Calculated properties

BaMg2N2 in P-3m1 | HSE | calculated band gap: 1.94 eV
tetradymite-type Sb₂Te₂Se | HSE | calculated band gap: 0.35 eV; vs measured: band gap 0.34 eV (296 K, optical transmission)
CaLa2TiO6 in P21/c | r2SCANh | calculated band gap: 4.67 eV
alpha-CaAlF5 in C2/c | HSE | calculated band gap: 9.63 eV
U5Sb3Te in P63/mcm | GGA-PBE | calculated band gap: 0.00 eV
sodium metathioborate in R3̄c | HSE | calculated band gap: 3.50 eV
beta-cadmium indium selenide in I4̄ | r²SCAN | calculated band gap: 1.45 eV; vs measured: band gap 1.3 eV (β, indirect, absorption edge)
Bi₂HoO₄Cl in P4/mmm | HSE (remark: 4f levels left out) | calculated band gap: 2.39 eV
SrLa2ON2 in Immm | HSE | calculated band gap: 1.61 eV
SrLa2Sc2O7 in I4/mmm | r²SCAN | calculated band gap: 3.86 eV
Zn2SeS in I-42d | HSEsol | calculated band gap: 2.77 eV
ReTl₂F₆ in P3̄m1 | r²SCAN | calculated band gap: 2.61 eV
PtO₂H in Pmn2₁ | HSE | calculated band gap: 1.70 eV
Rh₂MnSe₄ in Cm | r2SCAN+rVV10 | calculated band gap: 0.06 eV
MoYLaO₆ in Aea2 | HSE | calculated band gap: 3.72 eV
TiCrCs₂Cl₆ in P2/c | r2SCAN+U | calculated band gap: 1.12 eV
Mg₃PCl₃ in Pm3̄m, start: HSE06 | GW (G0W0 from HSE06) | calculated band gap: 4.56 eV
CoNaF₄ in P1 | r2SCAN+U | calculated band gap: 1.50 eV
FeLa₃Ge₅ in C2/m | r²SCAN | calculated band gap: 0.00 eV
B33 NiZr | r²SCAN | calculated band gap: 0.00 eV; vs measured: band gap 0 eV (CrB type, a metal, no gap)
chalcopyrite lithium aluminum ditelluride | DFT-LDA | calculated band gap: 2.17 eV
AuTlSe in Cmcm | HSE | calculated band gap: 0.96 eV
SnTl₄Se₂S₂ in Cc | HSE | calculated band gap: 1.83 eV
magnesium thioaluminate in I4̄ | r²SCAN | calculated band gap: 3.85 eV; vs measured: MgAl2S4 (Pnma): band gap 4.14 eV (single crystal, 300 K, optical energy gap)
lithium selenoindate in R3̄m | GW (G0W0 from r2SCAN) | calculated band gap: 1.97 eV; vs measured: LiInSe2 (Pna21): band gap 2.85 eV
La3Zn8 in Immm | GGA-PBE | calculated band gap: 0.00 eV
CdRb₂Br₂F₂ in I4/mmm | an optimally tuned hybrid with spin-orbit coupling | calculated band gap: 6.66 eV
PbRaSe₂ in R3̄m | r2SCANh | calculated band gap: 2.28 eV
B₂H₅Cl in P2₁ | r2SCAN+D4 | calculated band gap: 5.69 eV
AgCsBr₃ in C2/m | r²SCAN | calculated band gap: 0.00 eV
Zr5Ir5Bi3Sb2 in Imm2 | r2SCAN+D4 | calculated band gap: 1.18 eV
AlAuHf in P6₃mc, spin polarization neglected | r²SCAN | calculated band gap: 0.16 eV